Computed values

Ti₃VO₆ [No. 146] | HSE06 hybrid DFT (remark: doubtful) | calculated band gap E_g: 1.10 eV
(0 1 0) La₃NPBi surface [No. 11], 4.3 Å thin film | GGA-PBEsol | calculated direct gap E_g,dir: 0.385 eV
MgMnIn₄S₈ [No. 160], Cl atom occupying a S lattice site (next to 3 In and 1 Mg), 1-in-16 replacement | SCAN+rVV10 (remark: not the ground state; doubtful: it includes the strain energy of another functional's geometry) | substitutional energy: 0.13 eV
SrAgP [No. 194] | HSE06 hybrid DFT | mean atomic volume: 23.4 A^3/atom [observed: volume 23.09 Å³/atom (diffraction)]
SrIn₄Ga₃ [No. 123], neutral H in an interstitial position, 32-atom supercell | r2SCAN meta-GGA | maximum atomic displacement in the host lattice: 0.457 Å
(101̄0) Hf₂Ni₄ZnAl surface [No. 164], 10.5 Å thin film | GGA-PBEsol | surface formation energy: 2.64 J/m2
Rb₃AuBr₂ [No. 139], Ba atom occupying a Rb lattice site (next to 4 Au and 2 Br), 1-in-15 replacement | PET-MAD-S 1.6+D3(BJ) (machine-learned potential) | substitutional energy: -1.58 eV
rock-salt ThC [No. 225], P atom occupying a C lattice site, 1-in-16 replacement | r2SCAN+D3(BJ) | DOS near E_F (about ±0.4 eV): 0.407 states/eV per atom
SnSi3C [Imm2], (010) surface, 5.6 Å film | r2SCAN+SOC | surface formation energy: 1.34 J/m2
Zr₂TiSn [No. 123], Ta atom occupying a Zr lattice site, 1-in-16 replacement | r2SCAN meta-GGA | DOS near E_F (about ±0.4 eV): 1.162 states/eV per atom
Zn₂Mo₃O₈ [No. 186], Pb atom occupying a Mo lattice site, 1-in-6 replacement | r2SCAN+rVV10 (remark: doubtful: this method may have relaxed the cell to another structure than the given one) | calculated largest energy gap near the Fermi level: 0.200 eV | calculated highest occupied to lowest unoccupied eigenvalue gap: 0.200 eV [observed: undoped Zn2Mo3O8 (P63mc): band gap 1.9 eV]
Sr2SbSnP [P21/m] | PET-OMat-S (machine-learned potential) | enthalpy of formation: -0.78 eV atom⁻¹
Mg₂YSc₃Pd₆ [No. 107] | MACE-MPA-0 (machine-learned potential) | shear modulus (VRH average): 31.68 GPa | isotropic Young's modulus in the Voigt–Reuss–Hill (VRH) scheme: 85.09 GPa | highest zone-center phonon frequency of the computed cell: 264.5 1/cm | energy relative to the composition-weighted average of MgSc₂Pd₃ and MgY₂Pd₃ in their P4/mmm forms: 9.348 meV per atom | Poisson's ratio (Voigt–Reuss–Hill average): 0.343 | aggregate compressional wave velocity V_P: 4.371 km/s
Ti2PtAgAl2 [P-6m2] | DFT-LDA | DOS near E_F (about ±0.2 eV): 0.846 states/eV per atom
CaZn₂Sn₂ [No. 139] | GGA-PBEsol | calculated band gap E_g: 0.00 eV
PdTe4 [Pmna], P substituting for Te (4-fold site), 1 in 32 | r2SCAN+SOC (remark: doubtful: it includes the strain energy of another functional's geometry) | substitutional energy: 0.52 eV